DFT results

## (010)-oriented alpha-OsP4 surface, 9.3 Å thick film
r²SCAN+SOC results
calculated minimum direct energy gap: 0.538 eV
experiment: bulk OsP4 (h, triclinic, P-1): band gap = 0.6 eV (powder, 450 to 500 K, thermal gap, twice the resistivity activation energy, resistivity vs temperature)

## YScN2 (I4_1/amd)
hybrid DFT (HSE06) results
calculated minimum direct energy gap: 0.997 eV
hole effective mass (harmonic mean over directions): 0.355 m₀

## Pt2S3Se (C2/m)
HSEsol results
calculated minimum direct energy gap: 1.848 eV

## ordered HfS0.5Se1.5 (Pmn2_1)
HSE06+D3 results
calculated minimum direct energy gap: 1.353 eV
hole effective mass (harmonic mean over directions): 0.293 m₀
experiment: HfS0.5Se1.5 (alloy, P-3m1): band gap = 1.35 eV (300 K, optical absorption edge)

## LuBiO4 (C2/c)
HSEsol+SOC results
calculated minimum direct energy gap: 2.317 eV
hole effective mass (harmonic mean over directions): 3.499 m₀

## Fr4HfTe4 (I-42m), (110) surface, 21.9 Å film
MS0 results
calculated minimum direct energy gap: 2.509 eV

## (10-10)-oriented β-TeO3 surface, 7.2 Å thick film
hybrid DFT (HSE06) results
calculated minimum direct energy gap: 2.412 eV

## Ta2Co2AlSb (I-42d)
LDA (VWN) results
calculated minimum direct energy gap: 0.866 eV

## PdPS (Pbcn)
HISS results
calculated minimum direct energy gap: 2.717 eV
experiment: optical gap = 1.38 eV (single crystal, 298 K, optical transmission)

## (100)-oriented Cs2PdI2Cl4 surface (I4/mmm), 4.0 Å thick film
HISS results
calculated minimum direct energy gap: 2.745 eV

## (11-20)-oriented ordered ZnS0.4Se0.2Te0.4 surface (R3m), 4.0 Å thick film
hybrid DFT (HSE06) results
calculated minimum direct energy gap: 3.625 eV

## Fr4OCl2, (100) film, with a thickness of about 14 Å, orientation given in the ordered crystal's own axes
optPBE-vdW results
remark: doubtful: the gap is so narrow that the bands may be crossed or inverted
calculated minimum direct energy gap: 0.104 eV

## CdAt2 (P-3m1)
TPSS results
calculated minimum direct energy gap: 1.722 eV

## Cu2CrSe4 (P-42m), sheet, 2L
r²SCAN+rVV10 results
calculated minimum direct energy gap: 0.440 eV

## (001)-oriented CaO2 surface (Immm), 11.4 Å thick film
HSEsol results
calculated minimum direct energy gap: 4.071 eV

## CsPb2F5 (I4/mmm), (100) surface, 9.4 Å film
HSEsol results
remark: doubtful: the cells may differ in a second way, such as a distortion that only some of them made, so their differences needn't come from the stated change
calculated minimum direct energy gap: 5.418 eV